Computed values

## Ag3Rh3Sb2 (P4mm, tetragonal)
MACE-MPA-0 (machine-learned potential) results
remark: without LO-TO splitting
highest zone-center phonon: 175 cm-1

## O2Si (Fddd, orthorhombic), biaxially strained by -0.5% in the (001) plane
PBEsol results
remark: without LO-TO splitting
highest zone-center phonon: 1251 cm-1
lab value: unstrained O2Si (P42/mnm): highest zone-centre phonon 966.2 cm⁻¹ (Raman)

## Ge2Si (I-4m2, tetragonal), biaxially strained by +2% in the (001) plane
MACE-MPA-0 (machine-learned potential) results
remark: without LO-TO splitting
highest zone-center phonon: 324 cm-1

## BaMoO2S (P4/mmm)
MACE-MPA-0 (machine-learned potential) results
remark: without LO-TO splitting
highest zone-center phonon: 340 cm-1

## LaLuO3 (P3m1, trigonal), biaxially strained by -1.6% in the (0001) plane
MACE-MPA-0 (machine-learned potential) results
remark: without LO-TO splitting
highest zone-center phonon: 505 cm-1

## O2Zr (P42/nmc, tetragonal), P = 5 GPa
PET-OMat-S+D3(BJ) (machine-learned potential) results
remark: without LO-TO splitting
highest zone-center phonon: 659 cm-1
lab value: O2Zr (tetragonal, P42/nmc) at ambient pressure: highest zone-centre phonon 648 cm⁻¹ (powder, Raman spectroscopy)

## C6HfSi5 (P3m1, trigonal)
PET-OMat-S (machine-learned potential) results
remark: without LO-TO splitting
highest zone-center phonon: 892 cm-1

## cubic O3SrTi, same cell size and shape as BaTiO3
MACE-MPA-0 (machine-learned potential) results
remark: without LO-TO splitting
highest zone-center phonon: 452 cm-1
lab value: unstrained O3SrTi (cubic perovskite, Pm-3m): highest zone-centre phonon 546 cm⁻¹ (earlier experimental reports)

## tetragonal BaTiO3 (P4mm), +1.6% biaxial strain in the (100) plane
PET-OMAD-S (machine-learned potential) results
remark: without LO-TO splitting
highest zone-center phonon: 546 cm-1
lab value: unstrained BaTiO3 (P4mm): highest zone-centre phonon 515 cm⁻¹ (single crystal, Raman)

## ClIRb2 (R-3m, rhombohedral)
PBEsol results
remark: without LO-TO splitting
highest zone-center phonon: 112 cm-1

## δ-NW
LDA results
remark: without LO-TO splitting
highest zone-center phonon: 506 cm-1

## hcp Tl, biaxially strained by +0.5% in the (0001) plane
PBEsol results
remark: doubtful: the k-mesh, or the interpolation on it, may be too coarse; without LO-TO splitting
highest zone-center phonon: 87 cm-1

## Ga2NP (P-4m2, tetragonal), uniaxial [100] strain of -3.6%, laterally clamped
PET-MAD-S 1.6 (machine-learned potential) results
remark: without LO-TO splitting
highest zone-center phonon: 540 cm-1

## BiClTe, 2D form, +1.6% uniaxial strain along the shortest lattice vector, other dimensions fixed
SevenNet-0 (machine-learned potential) results
remark: without LO-TO splitting
highest zone-center phonon: 169 cm-1

## Ca2NbO6Y (Cc, monoclinic)
MACE-MPA-0 (machine-learned potential) results
remark: without LO-TO splitting
highest zone-center phonon: 730 cm-1

## CsCl-type RuTi
SevenNet-l3i5 (machine-learned potential) results
remark: without LO-TO splitting
highest zone-center phonon: 153 cm-1

## KNaCl2 (P-3m1), +1.5% biaxial strain in the (0001) plane, other dimensions held
PBE results
remark: without LO-TO splitting
highest zone-center phonon: 191 cm-1

## As4GaIn3 (P-43m, cubic), same cell size and shape as In3GaSb4
PBE results
remark: doubtful; without LO-TO splitting
highest zone-center phonon: 146 cm-1

## HfO6Si2 (C2, monoclinic)
PBEsol results
remark: without LO-TO splitting
highest zone-center phonon: 1081 cm-1

## F10HfSr3 (Pmmm, orthorhombic)
PBE results
remark: without LO-TO splitting
highest zone-center phonon: 514 cm-1

## CdMn2Te4Zn (Pm, monoclinic)
MACE-MPA-0 (machine-learned potential) results
remark: without LO-TO splitting
highest zone-center phonon: 179 cm-1

## As4Cd5Mg (P-42m, tetragonal)
PET-OMAD-S (machine-learned potential) results
remark: without LO-TO splitting
highest zone-center phonon: 241 cm-1

## Mg2SeTe3Zn2 (R3m, rhombohedral)
PET-OMAD-S (machine-learned potential) results
remark: without LO-TO splitting
highest zone-center phonon: 300 cm-1

## HfSi (Cmmm), on the lattice of TiSi
PBE results
remark: without LO-TO splitting
highest zone-center phonon: 397 cm-1

## hexagonal NiSe (P63/mmc), at 7.5 GPa
PET-OMat-S (machine-learned potential) results
remark: without LO-TO splitting
highest zone-center phonon: 255 cm-1

## AgAl2Ti (P4/mmm, tetragonal), P = 4.5 GPa
PBE results
remark: without LO-TO splitting
highest zone-center phonon: 344 cm-1

## Ca3MgO4 (P4/mmm, tetragonal)
SevenNet-l3i5 (machine-learned potential) results
remark: without LO-TO splitting
highest zone-center phonon: 563 cm-1

## HfN2Zr (P4/mmm, tetragonal)
SevenNet-0 (machine-learned potential) results
remark: without LO-TO splitting
highest zone-center phonon: 370 cm-1

## Ni3Sb (P63/mmc, hexagonal)
r2SCAN results
remark: without LO-TO splitting
highest zone-center phonon: 260 cm-1

## cubic InP (F-43m, cubic), +3% biaxial strain in (001), no Poisson relaxation
Vashishta (force field) results
remark: without LO-TO splitting
highest zone-center phonon: 276 cm-1
lab value: unstrained InP (zinc blende, F-43m): highest zone-centre phonon 305 cm⁻¹ (single crystal, 300 K, Raman scattering)

## C2ScTa (R-3m, rhombohedral), +1.6% biaxial strain in (0001), no Poisson relaxation
PBEsol results
remark: without LO-TO splitting
highest zone-center phonon: 691 cm-1

## Al4As3B4N5 (P3m1, trigonal)
MACE-MPA-0 (machine-learned potential) results
remark: without LO-TO splitting
highest zone-center phonon: 1058 cm-1